Computed values

Task: estimate the MACE-MPA-0+D3(BJ) (machine-learned potential) result for La2YScO6 (space group Cm).
Answer: volume 14 Å³ per atom

Task: estimate the DFT-r2SCAN result for the (001) surface of open-framework Si (Si24) (space group Cmcm) (19.0 Å film, hydrogen-capped).
Answer: surface energy relative to the bulk and H2 molecules 0.086 J/m²

Task: estimate the DFT-r2SCAN result for an orthorhombic Ni$_{3}$Sn(1 0 0) slab (space group Pmmn) (4.2 Å film).
Answer: density of states within about 0.2 eV of the Fermi level 1.417 states/eV per atom

Task: estimate the PBE+D3(BJ) result for MoVS4 (space group P-6m2).
Answer: lattice constant a 3.146 Å and lattice constant c 11.81 Å

Q: What does MACE-MPA-0 (machine-learned potential) give for orthorhombic PtSn$_{4}$ (space group Ccce)?
A: The volume is 25 Å³ per atom.
In the lab, PtSn4 (Ccce) shows a volume of 23.39 Å³/atom (diffraction).

Task: estimate the DFT-r2SCAN result for an In-on-Zn substitution in rhombohedral CuZn (space group R$\bar{3}$m) (1 in 16).
Answer: density of states within about 0.4 eV of the Fermi level 0.256 states/eV per atom

Q: What does DFT-r2SCAN give for an As-on-Te substitution (next to 1 Bi and 2 Sb) in a sheet of Bi$_{2}$Sb$_{2}$SeTe$_{5}$ (10% As)?
A: The height between the outermost atoms is 7.576 Å, the mean distance from the doped site to its 3 nearest neighbours is 2.769 Å and the change in area per atom is -2.122 %.

Task: estimate the PET-OMat-S (machine-learned potential) result for the (001) surface of CrB-type CaSi (space group Cmcm) (3.9 Å film).
Answer: surface energy 0.8 J/m²

Q: What does r²SCAN+rVV10 give for a (100) film of RuB2 (about 7 Å thick)?
A: The density of states within about 0.2 eV of the Fermi level is 0.271 states/eV per atom.

Task: estimate the DFT-r2SCAN result for a neutral Cd vacancy (site 1 of 2) in Cd3MgSe4 (space group R-3m) (32-atom cell, from the pure elements).
Answer: formation energy 2.9 eV

Task: estimate the DFT-PBEsol result for MnCoP (space group Pnma).
Answer: density of states within about 0.4 eV of the Fermi level 0.541 states/eV per atom, spin polarisation near the Fermi level -15.52 % and largest spin moment on one atom 2.578 μB

Task: estimate the HSEsol result for a neutral Se-on-Ge antisite (next to 2 S and 1 Se) in a sheet of Ge2SSe (32-atom cell).
Answer: electron affinity 3.7 eV

Q: What does DFT-PBEsol give for a trigonal SrZn$_{2}$AsSb(11$\bar{2}$0) slab (space group P3m1) (4.3 Å film)?
A: The mean distance to the nearest neighbour is 2.623 Å, the distance between the film's outermost nuclei is 2.909 Å and the shortest distance between two atoms is 2.428 Å.

Q: What does DFT-PBEsol give for a Ga-on-Li substitution in tetragonal LiCoAs (space group P4/nmm) (12.5% Ga)?
A: The lattice constant a is 3.733 Å, the lattice constant c is 5.950 Å, the mean distance from the doped site to its 9 nearest neighbours is 2.655 Å and the change in volume per atom is 0.296 %.

Q: What does PW91 give for the (11$\bar{2}$0) surface plane of rhombohedral gallium sesquisulfide (Ga$_{2}$S$_{3}$) (space group R$\bar{3}$c) (12.4 Å film)?
A: The calculated band gap is 1.2 eV.
Measurements on bulk Ga2S3 (α, monoclinic, Cc) find an optical gap of 3.44 eV.

Task: estimate the DFT-r2SCAN result for C substituting for N (site 1 of 4) in Ti6NbN7 (space group R-3m) (4.76% C).
Answer: density of states within about 0.4 eV of the Fermi level 0.408 states/eV per atom

Q: What does DFT-PBE give for an orthorhombic Al$_{2}$GaPAs$_{2}$(1 0 0) slab (space group Imm2) (9.9 Å film)?
A: The electron affinity is 4.5 eV.

Q: What does DFT-HSE06 give for a rhombohedral B$_{2}$AsSb(11$\bar{2}$0) slab (space group R3m) (7.1 Å film)?
A: The calculated band gap is 1.1 eV.

Task: estimate the DFT-PBEsol result for a cubic MnPtSb(1 1 0) slab (space group F$\bar{4}$3m) (8.7 Å film).
Answer: surface energy 1.2 J/m²

Task: estimate the DFT-r2SCAN result for a Sb-on-Ge substitution (site 6 of 6) in triclinic SiGe (space group P1) (1 in 24).
Answer: substitution energy 1.1 eV

Task: estimate the DFT-r2SCAN result for a neutral O vacancy (next to 3 Al and 1 Cu) in Cu2GaAlO4 (space group P-3m1) (32-atom cell, from the pure elements) (remark: doubtful: it includes the strain energy of another functional's geometry).
Answer: formation energy 6.2 eV

Task: estimate the r²SCAN+D3(BJ) result for a nanosheet of monoclinic SnSSe (space group Cm) (1 layer) (remark: doubtful).
Answer: ionization energy 6.5 eV

Q: What does vdW-DF2 give for a trigonal HfZr$_{2}$N$_{3}$(10$\bar{1}$0) slab (space group P$\bar{3}$m1) (11.2 Å film)?
A: The work function is 3.7 eV.

Q: What does PBE+D3(BJ) give for a (11$\bar{2}$0) surface slab of cadmium silicon arsenide (CdSiAs$_{2}$) (about 8 Å thick (on the ordered crystal's own axes), with P for the outermost As)?
A: The calculated smallest direct gap is 0.560 eV.

Task: estimate the PBE+D3(BJ) result for BiSbTe3 (space group C2/m).
Answer: mean spacing of the layers 9.979 Å

Task: estimate the DFT-r2SCAN result for a monoclinic Ti$_{5}$NbN$_{6}$(1 0 0) slab (space group C2/m) (4.5 Å film) (remark: doubtful).
Answer: density of states within about 0.2 eV of the Fermi level 0.495 states/eV per atom

Q: What does DFT (LDA) give for an orthorhombic Au$_{2}$PbP$_{2}$(1 1 0) slab (space group Cmcm) (9.5 Å film) (remark: doubtful: it includes the strain energy of another functional's geometry)?
A: The surface energy is 0.7 J/m².

Q: What does PET-OMat-S (machine-learned potential) give for the (10$\bar{1}$0) surface plane of hexagonal dimolybdenum nitride (Mo$_{2}$N) (space group P6$_{3}$/mmc) (9.9 Å film)?
A: The surface energy is 2.4 J/m².

Q: What does PBE+D3 give for a neutral H interstitial defect in monoclinic BaCuB$_{2}$O$_{5}$ (space group C2) (27-atom cell, from the pure elements) (remark: doubtful: it includes the strain energy of another functional's geometry)?
A: The formation energy is -0.4 eV.

Task: estimate the r²SCAN+rVV10 result for trigonal Mg$_{2}$Zn$_{3}$CdSSe$_{5}$ (space group P3m1).
Answer: formation energy -1.0 eV per atom

Task: estimate the DFT-r2SCAN result for a Zn-on-Au substitution in L21 LuAu$_{2}$In (1 in 16).
Answer: substitution energy 0.8 eV

Task: estimate the SCAN result for a neutral vacancy on the P sublattice (site 1 of 2) in rhombohedral Al$_{5}$P$_{2}$As$_{3}$ (space group R3m) (40-atom cell) (remark: doubtful: the moment doesn't fit the electron count, so bands are partly filled on this k-mesh).
Answer: net spin moment of the cell 0.778 μB and largest spin moment on one atom 0.052 μB